Computed values

At the DFT (PBEsol) level, Ga3 In2 N7 Sc2 [R3m] shows a lowest Γ-point phonon frequency excluding acoustic modes (imaginary reported as negative) of -61.21 cm^-1.
At the r2SCAN meta-GGA level, hexagonal barium bromide ([1-100] axis strained uniaxially by -3%) shows a static dielectric constant ε$_0$ of 11.3.
At the r2SCAN+SOC level, Au2 Nb5 Ta3 [Amm2] (remark: doubtful: it includes the strain energy of another functional's geometry) shows an energy of mixing ΔE$_{mix}$ (reference states: Ta$_4$Au and Nb$_4$Au, both in space group Fmmm) of -4.011 meV per atom.
At the PBEsol0 level, InGaZnO4 [R3m] (+1% uniaxial strain along [0001]) shows a theoretical E$_g$ of 3.58 eV. In experiments on unstrained InGaZnO4 (R-3m), the band gap is 3.5 eV (single crystal).
According to HISS+SOC, Au3 Cu2 V1 [P4/mmm] (lattice parameters set to VPd$_3$Cu$_2$ values) has a theoretical E$_g$ of 0.00 eV.
At the r2SCAN meta-GGA level, Heusler ScCu2In [Fm-3m] shows a cell volume per atom of 16.1 A^3/atom. Experiment gives it a volume of 16.09 Å³/atom (diffraction).
According to DFT (PBEsol), LaHSe2 [P21/m] has an average electron effective mass of 1.12 m₀.
According to HSE06 hybrid DFT, La5Te [P4/mmm] (on the lattice of Y5Te) has a near-Fermi-level density of states (DOS, window half-width ≈ 0.2 eV) of 0.849 states/eV per atom.
At the SCAN0 level, Cd1 Cu2 Se4 Si1 [Pmn2$_1$] (+6.75% [100]/[001] shear strain) shows a theoretical minimum vertical band gap of 2.384 eV.
According to r2SCAN meta-GGA, Cu1 Pd2 Sc1 [I4/mmm] (remark: doubtful) has a free-carrier plasma energy in the c direction of 6.139 eV.
At the PBEsol+SOC level, Cd1 O1 S1 Zn1 [P4/nmm] shows a near-Fermi-level density of states (DOS, window half-width ≈ 0.2 eV) of 0.219 states/eV per atom.
According to DFT-LDA, As1 La6 P3 Se2 [C2] has a cell volume per atom of 26.9 A^3/atom.
According to PET-OMAD-S (machine-learned potential), rutile tin dioxide (+3% [001]/[110] shear strain) has an E(ε) − E(0) of 2.969 meV per atom and a shear stress component of 2.609 GPa.
According to r2SCAN meta-GGA, Ag1 Hf1 Ta1 [P4/nmm] has an e-ph resistivity at 300 K (I ∥ ab) of 24.96 μΩ cm, a ρ$_c$ (phonon-limited, 300 K) of 44.12 μΩ cm, a λ of 0.590 and an electronic MFP λ$_e$ (T = 300 K) of 4.162 nm.
At the DFT-LDA level, Al1 Cd1 Sb1 Se1 [R3m] shows a theoretical E$_g$ of 0.29 eV.
At the DFT-LDA level, Hg2 Se2 Te1 Zn1 [I-4m2] shows a formation enthalpy of -0.31 eV atom⁻¹.
At the LC-ωPBE+SOC level, Al5 As3 In2 Sb4 [R3m] shows a theoretical minimum vertical band gap of 5.333 eV.
At the r2SCANh level, Ag1 S1 Se1 Y1 [P3m1] ((0001) biaxial strain, ε$_∥$ = +1%, ε$_⊥$ = 0) shows a theoretical E$_g$ of 2.75 eV.
At the r2SCAN meta-GGA level, BaAsO3 [R3m] shows a lowest Γ-point phonon frequency excluding acoustic modes (imaginary reported as negative) of -102.6 cm^-1.
At the DFT (PBEsol) level, Hf1 Ni5 [Cmmm] (ε$_{biax}$ = -1.5% in the (100) plane) shows an E(ε) − E(0) of 4.275 meV per atom and a direction-averaged in-plane stress σ$_{ip}$ (positive for tension) of -4.174 GPa.
According to PBEsol+DMFT, Zr2Rh2BiSb [P-4m2] has a theoretical E$_g$ of 1.01 eV.
At the r2SCAN meta-GGA level, As1 Cd4 I2 Sb1 [I-4] shows a cell volume per atom of 36.0 A^3/atom.
At the DFT (PBEsol) level, Al1 F4 Hg2 In1 [P1] shows an average nearest-neighbor distance of 2.110 Å, a unit-cell parameter c of 6.877 Å and a mean radius of the first coordination shell around the fluorine site of 1.695 Å.
At the r2SCAN meta-GGA level, Li1 Nb1 Os1 Si1 [F-43m] shows a cell volume per atom of 13.8 A^3/atom.
At the WC level, Mg1 Se3 Te1 Zn3 [P3m1] shows an average electron effective mass of 0.10 m₀.
At the DFT (PBEsol) level, YNbO$_4$ (yttrium niobate) [P2/c] shows an average electron effective mass of 1.83 m₀.
According to r2SCAN+D3(BJ), Ir1 La2 Ni1 [R3m] has a lowest Γ-point phonon frequency excluding acoustic modes (imaginary reported as negative) of 51.37 cm^-1.
At the HSE06 hybrid DFT level, RbKSe [Pnma] shows a Γ-point frequency of the computational cell's topmost phonon branch of 143.4 cm^-1.
According to r2SCAN+rVV10, Mg2Cd3S3Se2 [R3m] (-3% biaxial strain in the (0001) plane) has a theoretical minimum vertical band gap of 1.251 eV.
At the PET-OMat-S (machine-learned potential) level, chalcopyrite silver indium sulfide shows a formation enthalpy of -0.45 eV atom⁻¹.
At the r2SCAN meta-GGA level, Ga1 Pd1 Zr1 [P-6m2] (lattice parameters set to NbPdGa values) shows a mean Fermi velocity ⟨v$_F$⟩ of 5.443 10⁵ m/s, a free-carrier plasma energy averaged over all directions of 5.406 eV, a basal-plane Drude plasma energy ħω_p of 3.582 eV, a free-carrier plasma energy in the c direction of 7.875 eV, a product of resistivity and electron mean free path, averaged over directions of 10.18 10⁻¹⁶ Ω m² and a basal-plane resistivity scaling figure of merit (ρ$_{0λ}$) of 21.68 10⁻¹⁶ Ω m².
At the r2SCAN+SOC level, Cl4 F2 Rb2 Si1 [C2/m] shows a formation enthalpy of -2.32 eV atom⁻¹.